compound, space group, case, measured, functional, result
Ti2GaAl, Pmmm, -, -, DFT (PBE), lattice parameter a 2.823 Å; cell parameter along the b axis 4.032 Å; cell parameter along the c axis 5.614 Å
perovskite potassium nickel trifluoride, -, "Tl(K) center, 1 in 6", -, DFT (PBEsol), lattice parameter a 3.988 Å; mean dopant–neighbour distance over the 12 closest atoms 2.854 Å; ΔV/V (per-atom volumes) 0.915 %
PtNiGe2, Pmn21, -, -, DFT (PBEsol), lattice parameter a 3.598 Å; cell parameter along the b axis 5.501 Å; cell parameter along the c axis 5.950 Å; mass density 11.25 g/cm^3; avg. NN distance r_NN 2.416 Å; shortest interatomic distance 2.406 Å
germanium disulfide-II, -, -, "a = 5.48, c = 9.143 Å (diffraction); GeS2 (orthorhombic, Fdd2): density = 2.94 g/cm³ (single crystal)", DFT (PBEsol), lattice parameter a 5.569 Å; cell parameter along the c axis 9.038 Å; mass density 3.240 g/cm^3; avg. NN distance r_NN 2.236 Å; shortest interatomic distance 2.236 Å
ordered Al0.5Ga0.5N, R-3m, -, -, DFT (PBE), lattice parameter a 2.951 Å; cell parameter along the c axis 14.46 Å
ordered Sn0.125Si0.375Ge0.5, R3m, "Al(Si) center (site 1 of 3), 1 in 12", -, DFT (PBE), lattice parameter a 4.059 Å; cell parameter along the c axis 40.34 Å; mean dopant–neighbour distance over the 4 closest atoms 2.472 Å; ΔV/V (per-atom volumes) 0.343 %
CaZrAl2Pb2, I4mm, -, -, DFT-LDA, lattice parameter a 4.260 Å; cell parameter along the c axis 14.68 Å; mass density 7.475 g/cm^3; avg. NN distance r_NN 2.941 Å; shortest interatomic distance 2.920 Å
anti-CdCl2-type Cs2O, R-3m, -, "a = 4.256, c = 18.99 Å (X-ray powder diffraction), density = 4.68 g/cm³", r2SCAN meta-GGA, lattice parameter a 4.189 Å; cell parameter along the c axis 20.26 Å; mass density 4.560 g/cm^3; avg. NN distance r_NN 2.851 Å; shortest interatomic distance 2.851 Å
InAlN2, P3m1, -, -, DFT (PBEsol), lattice parameter a 3.308 Å; cell parameter along the c axis 5.446 Å; mass density 5.464 g/cm^3; avg. NN distance r_NN 1.956 Å; shortest interatomic distance 1.871 Å
CaGaGeH, P3m1, -, "a = 4.151, c = 4.8 Å (diffraction)", DFT (PBE), lattice parameter a 4.165 Å; cell parameter along the c axis 4.810 Å; mass density 4.217 g/cm^3; avg. NN distance r_NN 2.125 Å; shortest interatomic distance 1.791 Å
Ba2NbTiO6, P4/mmm, "La(Ba) center, 12.5% La", -, DFT (PBE), lattice parameter a 4.075 Å; cell parameter along the c axis 8.145 Å; mean dopant–neighbour distance over the 12 closest atoms 2.827 Å; ΔV/V (per-atom volumes) -0.487 %
CuMg, Pm-3m, "Al(Mg) center, 1 in 16", -, r2SCAN meta-GGA, lattice parameter a 3.105 Å; mean dopant–neighbour distance over the 8 closest atoms 2.588 Å; ΔV/V (per-atom volumes) -1.112 %
Sc4Ir7Si6, Im-3m, -, -, DFT (PBE), lattice parameter a 8.065 Å
Mo3AlC2 MAX phase, -, "Pb(Al) center, 25% Pb", -, r2SCAN meta-GGA, lattice parameter a 3.083 Å; cell parameter along the c axis 18.61 Å; mean dopant–neighbour distance over the 12 closest atoms 3.082 Å; ΔV/V (per-atom volumes) 2.777 %
Cd2AsPSe6, -, two-dimensional crystal, -, DFT (PBEsol), lattice parameter a 6.512 Å; height difference Δz between the highest and lowest atoms 3.563 Å
TiPdSi, F-43m, -, -, DFT (PBEsol), lattice parameter a 5.811 Å; mass density 6.173 g/cm^3; avg. NN distance r_NN 2.516 Å; shortest interatomic distance 2.516 Å